Calculated properties

PET-MAD-S 1.6+D3(BJ) (machine-learned potential) predicts that Ca3NCl3 [Pm-3m] (at a pressure of 0.5 GPa) has a mean atomic volume of 21.6 Å3/atom.
PW91 gives K4Au6S5 [P31m] a mean atomic volume of 29.6 Å3/atom. Experiment gives K4Au6S5 (P-62c) a volume of 26.39 Å³/atom (diffraction).
vdW-DF-cx gives RuIrSi4 [R-3m] (remark: doubtful: it relaxed to a cell whose proportions differ from the given one's by over 8%) a mean atomic volume of 15.2 Å3/atom.
PBE predicts that Hg2Zn2S3Se [P3m1] ((11-20) plane strained biaxially by +1.2%) has a lattice constant a of 4.100 angstrom, a lattice constant c of 27.37 angstrom, a mass per unit volume of 5.966 g/cm³, a mean nearest-neighbor separation of 2.457 angstrom, a minimum distance from Zn to its nearest neighbors of 2.349 angstrom and a longest Zn bond length in the first coordination shell of 2.511 angstrom.
PBE gives α-Ti [P63/mmc] a mean atomic volume of 17.4 Å3/atom. Measurements on it find a volume of 17.64 Å³/atom (diffraction).
LDA predicts that w-BN (+2% [1-100] uniaxial strain) has a calculated direct band gap of 7.835 eV. In the lab, BN (hexagonal (layered), P63/mmc) shows a smallest direct gap of 6.42 eV (film, 300 K, photocurrent excitation spectroscopy).
PET-OMAD-S (machine-learned potential) predicts that Ge2Si [Cmcm] has a bulk modulus of 72 GPa.
PBE predicts that Cu3Sn [Pmmn] ((001) plane strained biaxially by +0.8%) has a lattice constant a of 4.381 angstrom, a length of lattice vector b of 5.542 angstrom, a lattice constant c of 4.844 angstrom, a mass per unit volume of 8.737 g/cm³, a mean nearest-neighbor separation of 2.652 angstrom and a minimum distance from Cu to its nearest neighbors of 2.619 angstrom. Experiment gives Cu3Sn (Pmmn) a = 4.32, b = 5.49, c = 4.74 Å (diffraction, on the paper's own axes). Experiment gives unstrained Cu3Sn (orthorhombic Cu3Ti type, Pmmn) a density of 8.9 g/cm³.
PBEsol predicts that La2Si2O7 [Fd-3m] (-2.4% [001] uniaxial strain) has a strain energy of 4.645 meV atom⁻¹ and a uniaxial stress σ (positive in tension) of -5.294 GPa.
PBEsol gives ordered Hf0.25Zr0.75O2 [Pm-3m] a mean atomic volume of 10.8 Å3/atom.
MACE-MPA-0 (machine-learned potential) predicts that PbCaCu2Se4 [P4/mmm] has a mean atomic volume of 24.0 Å3/atom.
HSE06 predicts that ordered Sn0.5Ge0.5O2 [Cmmm] ((010) plane strained biaxially by +1.5%) has a calculated direct band gap of 1.943 eV.
PBEsol predicts that Ru2CoNiSi8 [P2/m] has a formation energy per atom of -0.43 eV atom⁻¹.
revPBE+D3(BJ) predicts that K3Cl2Br [P-6m2] has a formation energy per atom of -2.10 eV atom⁻¹.
PBE+D3(BJ) gives Ga2SeS [R3m] (+1.12% shear strain between [1-100] and [0001]) an electron effective mass of 0.15 m₀.
PBE predicts that Ta4N5 [I4/m] ((110) plane strained biaxially by +2%) has a DOS within ~0.2 eV of EF of 0.177 states/eV per atom.
r2SCAN predicts that Ti3Hg [Pm-3n] (keeping the Ti3Ir lattice) has a calculated Eg of 0.00 eV.
Stillinger-Weber (force field) predicts that Cd2HgS3 [I-4m2] ((001) plane strained biaxially by +1%) (remark: without LO-TO splitting) has a highest phonon wavenumber at q = 0 (without LO–TO splitting) of 375 cm-1.
HSE06@PBE gives In6Ga6TeS2Se9 [P31m] (+3.6% biaxial strain parallel to (0001), zero out-of-plane strain) a calculated Eg of 0.34 eV.
HSE06 predicts that CdSn2Zn3O6 [Pmm2] has a calculated Eg of 0.94 eV.
EAM (force field) predicts that Fe5W3 [Im-3m] has a Hill-averaged shear modulus GH of 105.0 GPa, a Young's modulus (Voigt–Reuss–Hill average) of 277.3 GPa, an elastic constant C11 of 350.9 GPa, an elastic constant C12 of 210.6 GPa and an elastic constant C44 of 137.6 GPa.
PET-OMat-S (machine-learned potential) gives YSc2Al2N5 [R3m] a mean atomic volume of 10.9 Å3/atom.
vdW-DF2 gives Sn2GePb [P-4m2] (remark: without LO-TO splitting) a highest phonon wavenumber at q = 0 (without LO–TO splitting) of 167 cm-1.
PET-OMat-S (machine-learned potential) gives YScAlN3 [Imm2] a formation energy per atom of -1.47 eV atom⁻¹.